formula & space group & case & theory & remark & result & observed \\
\hline
AlAs & - & - & PET-OMat-S (machine-learned potential) & - & V/N 23.6 Å³/atom & volume = 22.67 Å³/atom (diffraction) \\
TiPd₂PtSi₃Ge & Pm & - & PET-OMAD-S (machine-learned potential) & - & bulk modulus B 147 GPa & - \\
Ge₃Bi₃Sb₂AsSe₁₂ & - & 2D slab & PBEsol & doubtful: it includes the strain energy of another functional's geometry & E_mix (reference: GeBiSbSe₄ and GeBiAsSe₄ sheets of the same type) -0.533 meV per atom & - \\
GaAlNAs & Pmc2₁ & N-site O (ON), 25% O doping & PBE & - & average DOS within approximately ±0.4 eV of the Fermi level 0.134 states/eV per atom & - \\
Au₃AsS₃ & R3c & As-site Zn (ZnAs), 1 out of 4 & PBEsol & - & lattice parameter a 10.36 angstrom; unit-cell edge length c 9.172 angstrom; ⟨d⟩ from the doped site to its 3 NNs 2.315 angstrom; relative change in volume per atom -1.566 % & - \\
cubic PdSe₂(001) surface & - & 9.4-Å-thick slab & MACE-MPA-0 (machine-learned potential) & - & surface energy γ 0.19 J/m2 & - \\
Co₃Ni₃Sn₄Te₂S₂ & Cm & - & PBEsol & - & crystal density 8.162 g/cc; average nearest-neighbour interatomic distance 2.345 angstrom; lattice parameter a 9.767 angstrom; lattice parameter b 5.378 angstrom; unit-cell edge length c 9.370 angstrom; conventional-cell β 108.5 deg & - \\
Ti₂ZrCN₂(110) surface & I4mm & 8.7-Å-thick slab & PBEsol & - & surface energy γ 1.51 J/m2 & - \\
löllingite (FeAs₂) & - & (010) face, 18.0-Å-thick slab & PBE & doubtful & surface energy γ 1.28 J/m2 & - \\
NaC & I41/acd & (110) surface, 4.8 Å film & PBE & - & CBM depth below vacuum 0.94 eV & - \\
PtCu₃(100) surface & P2/m & 12.6-Å-thick slab & rev-vdW-DF2 & - & electron work function 5.16 eV & - \\
ordered Si₁.₅Ge₀.₅C(100) surface & I4̄m2 & 8.1-Å-thick slab & PBEsol & - & surface energy γ 1.31 J/m2 & - \\
Ta2WMoP4 & Amm2 & neutral Ta vacancy (site 2 of 2), 24-atom cell, from the pure elements & r2SCAN & - & ΔE_f 3.48 eV & - \\
epsilon-InSe & P6̄m2 & 2D slab, 1-layer-thick film & LDA & - & calculated energy gap 1.46 eV & InSe (P-6m2): optical gap = 1.9 eV (film, 2 layers, 300 K, photoluminescence) \\
InBP₂(112̄0) surface & R3m & 7.4-Å-thick slab & revPBE & doubtful: it includes the strain energy of another functional's geometry & surface energy γ -0.01 J/m2 & - \\
Heusler LiPd₂Ga & - & neutral Ga-site vacancy (VGa), supercell size: 32 atoms & PBEsol & - & mean radial displacement of the defect's first coordination shell (positive outward) -0.029 angstrom; maximum displacement of a host atom from its unrelaxed position 0.029 angstrom & - \\